Simulation summary

Calculations on a (0001)-oriented surface of hexagonal Na<sub>3</sub>Bi (P6<sub>3</sub>/mmc) (5.6 Å film) with r2SCAN yield a computed band gap of 0.00 eV. As measured, Na3Bi (6-layer polytype, P63/mmc) has a band gap of 0.07 eV (film, 4 layers, 4.5 K, scanning tunnelling spectroscopy).
With PBEsol, we obtain for NiCuSi (F-43m) a computed band gap of 0.00 eV.
Calculations on a (100)-oriented surface of ordered Ge<sub>0.75</sub>Si<sub>0.25</sub> (C2/m) (13.0 Å film, hydrogen-capped) with HSE06@PBE yield a computed band gap of 1.36 eV.
With revPBE+D3, we obtain for a (010)-oriented surface of ordered In<sub>0.25</sub>Ga<sub>0.25</sub>Al<sub>0.5</sub>Sb (Cm) (6.6 Å film) (remark: doubtful: so small a gap may close between the k-points) a computed band gap of 0.06 eV.
Calculations on a (100)-oriented surface of orthorhombic GdScO<sub>3</sub> (11.5 Å film) with PBE yield a computed band gap of 2.96 eV.
With PBE, we obtain for Ni3 O4 Zn1 (Pm-3m) (remark: not the ground state) a computed band gap of 0.00 eV.
Calculations on a two-dimensional (2D) nanosheet of Pt1 S2 with HSE06 yield a computed band gap of 2.61 eV.
With rev-vdW-DF2, we obtain for a two-dimensional (2D) nanosheet of ordered Sn<sub>0.5</sub>Ge<sub>0.5</sub>Se<sub>2</sub> (P2/m) (2 layers) a computed band gap of 0.00 eV.
With HSE06, we obtain for Hf1 S2 Se2 Sn1 (P2/m) a computed band gap of 0.19 eV.
Calculations on a two-dimensional (2D) nanosheet of In1 Te1 (P-6m2) (3 layers) with PBE+D3(BJ) yield a computed band gap of 0.75 eV. Experiment gives In1 Te1 (P63/mmc) a band gap of 1.8 eV (film, 2 layers, scanning tunnelling spectroscopy).
With HSEsol, we obtain for a (110)-oriented surface of B1 MgO (4.5 Å film) a computed band gap of 2.59 eV. Experiment gives bulk MgO (Fm-3m) a band gap of 7.8 eV.
Calculations on ordered Cd<sub>0.25</sub>Mg<sub>0.25</sub>Zn<sub>0.5</sub>S<sub>0.75</sub>Se<sub>0.25</sub> (Cm) with r2SCAN+rVV10 yield a computed band gap of 2.28 eV.